r2SCAN predicts that the (010) surface plane of Ti₅CrN₆ (C2/m, monoclinic) (8.9 Å film) (remark: not the ground state) has a work function of 3.08 eV.
MS-B86bl predicts that the (10-10) surface of Nb4V2Mo3 (P-3m1) (7.8 Å film) has a work function of 3.70 eV.
r2SCAN gives a (101) film of Sr₆Sb₃O₂ (about 15 Å thick (on the ordered crystal's own axes), with S for the outermost O) a work function of 3.46 eV.
optPBE-vdW gives the (11-20) surface of Ba2PtNi (R3m) (4.3 Å film) a work function of 2.92 eV.
r2SCAN+rVV10 gives the (110) surface plane of V₃W₆Cr₂ (C2/m, monoclinic) (4.2 Å film) a work function of 4.70 eV.
PBEsol predicts that the (100) surface plane of MgPt₅Pd₂ (I4/mmm, tetragonal) (3.9 Å film) has a work function of 5.14 eV.
HSE06 predicts that a (100) film of MgHfBi (about 11 Å thick ({110} on the underlying tetragonal axes), with Hg for the outermost Mg) has a work function of 4.15 eV.
GAM gives the (101̄1) surface plane of RuCo₆ (R3̄, rhombohedral) (12.4 Å film) a work function of 4.13 eV.
HSE06 predicts that the (100) surface of AuSn5P4 (I4/mmm) (7.8 Å film) has a work function of 4.74 eV.
r2SCAN gives the (100) surface of Zr5Cu2Al (I4/mmm) (4.3 Å film) a work function of 3.51 eV.
HISS gives the (100) surface plane of TaNb₅W₂ (I4/mmm, tetragonal) (9.1 Å film) a work function of 4.76 eV.
HSE06 predicts that a (100) film of Ti₂Pt (about 8 Å thick) has a work function of 3.69 eV.
PBEsol predicts that the (101) surface of Mg4Au5Al (P4/mmm) (12.7 Å film) has a work function of 3.96 eV.
r2SCAN predicts that the (100) surface of Nb5Pd2 (I4/mmm) (6.6 Å film) has a work function of 3.74 eV.
HSE12 gives the (010) surface plane of Y₂CoSi₂ (C2/m, monoclinic) (4.1 Å film) a work function of 3.48 eV.
Experimentally, Fe (Im-3m) has a work function of 4.67 eV ((001) face). r2SCAN gives the (001) surface plane of Fe (Fm3̄m, cubic) (6.8 Å film) a work function of 4.96 eV.
r2SCAN gives a sheet of NiSe (R3̄m, rhombohedral) (1 layer) a work function of 4.84 eV.
r2SCAN+rVV10 predicts that the (311) surface plane of cubic Pt₃Al (7.0 Å film) has a work function of 5.18 eV.
SCAN+rVV10 predicts that the (100) surface plane of InAlS₂ (I4/mcm, tetragonal) (7.8 Å film) has a work function of 5.19 eV.
r2SCAN+SOC gives the (110) surface of BaIn3Bi2 (C2/m) (10.6 Å film) a work function of 3.50 eV.
PBEsol gives the (101) surface plane of Hf₃RhCo₂ (P4/mmm, tetragonal) (11.9 Å film) a work function of 4.00 eV.
r2SCAN gives the (010) surface plane of CaNiAl (Pbcm, orthorhombic) (7.5 Å film) a work function of 2.95 eV.
PBEsol predicts that the (100) surface plane of orthorhombic gersdorffite (NiAsS) (8.4 Å film) has a work function of 4.91 eV.
HISS gives a (100) film of Ti₅Sn (about 8 Å thick) a work function of 4.03 eV.
HSE06 predicts that the (101̄0) surface plane of Y₆GaSn₂ (P6̄2m, hexagonal) (14.2 Å film) has a work function of 2.88 eV.
PBEsol predicts that the (101) surface plane of TiCo₅Al₄ (P4/mmm, tetragonal) (11.2 Å film) (remark: doubtful: the cells may be in different spin or electronic states, so their differences needn't come from the stated change) has a work function of 4.19 eV.
PBEsol predicts that the (001) surface plane of Ti₂Nb (I4/mmm, tetragonal) (17.5 Å film) has a work function of 3.43 eV.
LDA gives the (100) surface of AgCuZn2 (I-4m2) (3.7 Å film) a work function of 4.55 eV.
optB88-vdW gives the (010) surface plane of AgAl₃ (Pmmn, orthorhombic) (4.0 Å film) a work function of 4.30 eV.
HSE06 predicts that the (100) surface plane of Pt₄Ag₅ (I4/mmm, tetragonal) (8.5 Å film) (remark: doubtful) has a work function of 4.55 eV.
PBEsol predicts that the (010) surface of FeCr2Se4 (C2/m) (7.2 Å film) has a work function of 4.82 eV.
r2SCAN+D4+SOC gives a sheet of CuBi (Pmma, orthorhombic) (2 layers) a work function of 3.82 eV.